Calculated properties

1. NiAs-type NiS, +2.4% (0001) biaxial strain: LDA volume 13 Å³ per atom [measured: unstrained NiS (P63/mmc): volume 13.71 Å³/atom (300 K, diffraction)]